Computed values

formula, symmetry, experiment, functional, remark, result
AlFeMn₇Ta₃, #156, -, AM05, doubtful: it includes the strain energy of another functional's geometry, ΔE_f -0.25 eV per atom
Nb₄Sc, #12, -, HSE06, -, average volume per atom 18.7 Å^3/atom
AuLi₃S₂, #155, "AuLi3S2 (Ibam): volume 17.04 Å³/atom (153 K, diffraction)", MACE-MPA-0 (machine-learned potential), -, average volume per atom 22.7 Å^3/atom
Zn₆La₂Ca, #191, -, HSE06, -, computed bandgap energy 0.00 eV